Calculated properties

rhombohedral LiYF2I2 (No. 160) | optB88-vdW | theoretical band gap 1.10 eV
tetragonal perovskite lead titanate, +3.6% uniaxial strain parallel to [001] | DFT-HSE06 | theoretical band gap 3.32 eV
orthorhombic Ba3Ti2SnO9 (No. 65), (010)-plane biaxial strain: +1.5% | DFT-PBEsol | theoretical band gap 2.21 eV
orthorhombic Co3Pt2Cu3Al8 (No. 25) | DFT-PBEsol | theoretical band gap 0.00 eV
rhombohedral YTlSSe (No. 160) | DFT-r2SCAN | theoretical band gap 1.68 eV
hexagonal Zr3Si3P8 (No. 174), P = 20 GPa | DFT-PBE | theoretical band gap 0.00 eV
trigonal Na2AgI3 (No. 164), (0001)-plane biaxial strain: +1.6% | GW (G₀W₀@LDA) | theoretical band gap 3.84 eV
orthorhombic ordered W0.75Mo0.25Se2 (No. 25), (010)-plane biaxial strain: -0.75% | HSEsol | theoretical band gap 1.30 eV
hexagonal TiSiO4 (titanium orthosilicate) (No. 187), +1% uniaxial strain parallel to [11-20] | GW (G₀W₀@PBEsol) | theoretical band gap 6.88 eV
cubic strontium zirconate | HSEsol | theoretical band gap 4.82 eV
tetragonal HfO2 (hafnium oxide) (No. 137), +0.8% uniaxial strain parallel to [100] | vdW-DF2 | theoretical band gap 4.47 eV; vs experimental value: unstrained HfO2 (phase not stated): band gap 5.9 eV
monoclinic NaMgBO3 (No. 15), +0.5% uniaxial strain parallel to [100] | HSE06@PBE | theoretical band gap 5.34 eV
FeNiSi2 (Pmn21), -3% biaxial strain in the (001) plane | DFT-PBEsol (remark: doubtful: the gap is so narrow that the bands may be crossed or inverted) | theoretical band gap 0.12 eV
monoclinic ordered W0.5Mo0.5Te2 (No. 11), +1.5% uniaxial strain parallel to [100] | DFT-PBEsol | theoretical band gap 0.00 eV
Ge2PBr, sheet, +1.2% uniaxial strain along a shortest lattice vector | SCAN | theoretical band gap 1.20 eV
LaScO3 (P3m1), on the lattice of LaYO3 | B3LYP | theoretical band gap 5.23 eV; vs experimental value: unstrained LaScO3 (Pnma): band gap 6.0 eV (onset of optical conductivity)
tetragonal ordered K0.5Na0.5AlTe2 (No. 97), +3% uniaxial strain parallel to [001] | PBE0@PBE | theoretical band gap 2.82 eV
orthorhombic NbTi3C4 (No. 47), (001)-plane biaxial strain: +2.4% | DFT (LDA) | theoretical band gap 0.00 eV
trigonal Cs2AgCrCl6 (No. 164), +2% [11-20] uniaxial strain, lateral dimensions fixed | DFT (LDA) | theoretical band gap 1.21 eV
trigonal W4Cr2CN (No. 164) | PW91 (remark: doubtful) | theoretical band gap 0.00 eV
monoclinic MoCrC2S2 (No. 10) | DFT-HSE06 | theoretical band gap 0.00 eV
trigonal ordered Sc0.5In0.5N (No. 156) | GW (G₀W₀@PBE) | theoretical band gap 2.16 eV
HfNbTi2O8 (Cmmm) | HSE03 | theoretical band gap 0.00 eV
HfTiO4 (Pmmn), at 8 GPa | GLLB-SC | theoretical band gap 4.33 eV; vs experimental value: HfTiO4 (orthorhombic, Pbcn): optical gap 3.42 eV (film, annealed, indirect allowed transition, XPS Hf:Ti 0.38:0.62, optical absorption)